Simulation summary

Task: estimate the r2SCAN result for Ag3Au (I4/mmm) (under biaxial strain of -3% in the (001) plane, other dimensions fixed).
Answer: near-Fermi-level density of states (DOS, window half-width ≈ 0.2 eV) 0.240 states/eV per atom, Fermi velocity averaged over the Fermi surface 13.76 10⁵ m/s, elastic strain energy 26.44 meV per atom and direction-averaged in-plane stress σip (positive for tension) -8.886 GPa

Q: What does SevenNet-l3i5 (machine-learned potential) give for Cd4Se2STe (Cmmm)?
A: The mean atomic volume is 24.2 A^3/atom.

Q: What does SCAN give for AlRuMnW (F-43m)?
A: The mean atomic volume is 13.2 A^3/atom.

Task: estimate the PET-MAD-S 1.6 (machine-learned potential) result for Zn2CdSe2S (Cc).
Answer: polycrystalline transverse sound velocity 2.207 km/s and Debye temperature (elastic) 257.0 K

In experiments on AgLaTiO4 (P4/nmm), a = 3.747, c = 13.275 Å (diffraction).
Q: What does HSE06 give for AgLaTiO4 (P4/nmm)?
A: The density ρ is 6.151 g cm⁻³, the average nearest-neighbour interatomic distance is 2.082 Å, the cell parameter a is 3.837 Å, the length of lattice vector c is 13.15 Å and the average nearest-neighbor distance at the 4-coordinate Ag site is 2.374 Å.

Task: estimate the PBEsol result for PdPt3B2 (Pm).
Answer: near-Fermi-level density of states (DOS, window half-width ≈ 0.4 eV) 0.272 states/eV per atom, maximum zone-centre phonon frequency ω_max of the modelled cell 671.2 cm⁻¹ and enthalpy of mixing ΔH_mix from the Pnnm end members Pd2B and Pt2B -13.27 meV per atom

Task: estimate the r2SCAN result for NaBaAs (F-43m).
Answer: electron effective mass m* 0.23 mₑ

Q: What does HSEsol give for Sc9Hf2Zr (Immm) (-2.25% uniaxial strain along [010], other dimensions held)?
A: The near-Fermi-level density of states (DOS, window half-width ≈ 0.4 eV) is 1.169 states/eV per atom, the elastic strain energy is 3.028 meV per atom and the longitudinal stress in uniaxial tension (+) or compression (−) is -1.945 GPa.

Task: estimate the HSE06 result for MoHf2 (Cmcm).
Answer: near-Fermi-level density of states (DOS, window half-width ≈ 0.2 eV) 0.763 states/eV per atom, G_VRH 53.19 GPa, E_Hill 140.0 GPa, Poisson's ratio (Voigt–Reuss–Hill average) 0.317, longitudinal sound speed in the polycrystalline material 3.973 km/s and polycrystalline transverse sound velocity 2.058 km/s

As measured, unstrained Lu2SiO5 (C2/c) has an optical gap of 6.6 eV (8 K).
Q: What does PBEsol give for Lu2SiO5 (I41/amd) (fixed Sc2SiO5 cell)?
A: The theoretical Eg^dir is 2.578 eV.

Task: estimate the TPSS result for CuK2RbCsAs2 (R3m).
Answer: net magnetic moment μ 0.14 μB/atom

Q: What does r2SCAN+D3(BJ) give for Al2Sr3As4 (C2/c)?
A: The theoretical band gap is 1.51 eV.

Q: What does PET-MAD-S 1.6 (machine-learned potential) give for Sn2CdPb2S5 (R-3m) (-1.5% (0001) biaxial strain)?
A: The mean atomic volume is 24.2 A^3/atom.

Task: estimate the PBEsol result for Mg4InGaAs2N8 (Pm).
Answer: electron effective mass m* 0.21 mₑ

Q: What does r2SCAN give for B4N3P (Cm) (-1.5% biaxial strain in the (001) plane)?
A: The elastic strain energy is 7.910 meV per atom and the direction-averaged in-plane stress σip (positive for tension) is -11.37 GPa.

Q: What does PBEsol give for Pt5Rh (Cmmm) (under biaxial strain of +3% in the (010) plane, other dimensions fixed)?
A: The near-Fermi-level density of states (DOS, window half-width ≈ 0.2 eV) is 1.995 states/eV per atom, the elastic strain energy is 47.22 meV per atom and the direction-averaged in-plane stress σip (positive for tension) is 15.51 GPa.

Q: What does GW (G0W0 from r2SCAN) give for AlIn7P8 (F-43m) (fixed In7AlAs8 cell)?
A: The theoretical band gap is 0.93 eV.

Task: estimate the r2SCAN result for PbMg6O8 (Fm-3m).
Answer: electron effective mass m* 0.37 mₑ

Task: estimate the LDA result for AlGa3P2N2 (Pm) (remark: doubtful: the gap is so narrow that the bands may be crossed or inverted).
Answer: theoretical band gap 0.12 eV

Q: What does HSE06 give for Cd3ZnSSe2Te (Cm) (under uniaxial strain of +3% in the [010] direction)?
A: The cell parameter a is 14.22 Å, the lattice constant b is 4.398 Å, the length of lattice vector c is 7.356 Å, the density ρ is 5.304 g cm⁻³, the average nearest-neighbour interatomic distance is 2.559 Å and the minimum first-shell distance around Te is 2.661 Å.

Q: What does PET-OMAD-S (machine-learned potential) give for SnZnAg2S4 (I-42m) (+0.5% (001) biaxial strain)?
A: The frequency of the lowest Γ-point optical mode (negative values denote imaginary frequencies) is 51.49 cm⁻¹.

Q: What does r2SCAN give for CuMo3 (P2/m)?
A: The enthalpy of formation is 0.23 eV per atom.

Task: estimate the HSE06 result for Ni2PtPdGeSi (P4mm) (under uniaxial strain of -2.4% in the [110] direction).
Answer: theoretical band gap 0.00 eV

Q: What does LDA give for Sn4Ge2Si3C3 (Cm) (remark: doubtful: it includes the strain energy of another functional's geometry)?
A: The enthalpy of formation is 0.68 eV per atom.

Q: What does PET-OMAD-S (machine-learned potential) give for BaNiSn3 (I4mm) (+2% biaxial strain in the (001) plane) (remark: without LO-TO splitting)?
A: The top zone-centre optical mode is 200 cm⁻¹.

Q: What does r2SCAN give for RuW2Ta2 (I4/mmm)?
A: The frequency of the lowest Γ-point optical mode (negative values denote imaginary frequencies) is 103.7 cm⁻¹, the phonon-limited in-plane resistivity ρab at 300 K is 28.39 μΩ cm, the c-axis resistivity due to electron-phonon scattering at 300 K is 37.25 μΩ cm, the λep is 0.677 and the electronic mean free path at T = 300 K is 5.725 nm.

Task: estimate the r2SCAN result for Sc4S (R-3m).
Answer: frequency of the lowest Γ-point optical mode (negative values denote imaginary frequencies) 82.84 cm⁻¹

Q: What does LDA give for L12 PtCu3?
A: The mean atomic volume is 11.9 A^3/atom.

Task: estimate the r2SCAN result for HfZrSn2O8 (C2).
Answer: density ρ 7.710 g cm⁻³, average nearest-neighbour interatomic distance 2.027 Å, cell parameter a 6.842 Å, lattice constant b 10.58 Å, length of lattice vector c 5.054 Å and lattice angle β of the conventional cell 131.6 degrees

Task: estimate the r2SCAN result for Mg4NbPN6 (Cm) (on the lattice of Mg4AsPN6).
Answer: average nearest-neighbour interatomic distance 1.830 Å and average nearest-neighbor distance at the 4-coordinate Nb site 1.926 Å

Task: estimate the AM05 result for FeRbO6Cl (P312).
Answer: net magnetic moment μ 0.22 μB/atom

Task: estimate the MS-PBEl result for TiSiC2 (P63mc).
Answer: electron effective mass m* 0.40 mₑ